Calculated properties

formula; symmetry; system; theory; remark; result; lab value
ZnSb; Pnnm; -; the learned potential PET-MAD, at its own relaxed structure and not DFT's; -; "volume V after geometry optimisation with a machine-learned force field 25.58 Å³/atom; formation energy ΔEf with structures relaxed and evaluated by a machine-learned interatomic potential -0.085 eV atom⁻¹; ΔE_MLIP vs. competing phases (all phases MLIP-relaxed) -9 meV atom⁻¹"; ZnSb (Pbca): volume = 24.41 Å³/atom (diffraction), formation enthalpy = -15.8 kJ/mol (at 298 K, by drop solution calorimetry)
RuTiTeO7; C222_1; -; r2SCAN+rVV10; the magnetic order is undecided; net spin moment 0.20 μ_B/atom; -
W3Ni; P4/mmm; -; r2SCAN meta-GGA; the magnetic order is undecided; net spin moment 0.00 μ_B/atom; -
RaSiF6; F-43m; (551) surface; r2SCAN meta-GGA; -; surface energy 0.33 J m⁻²; -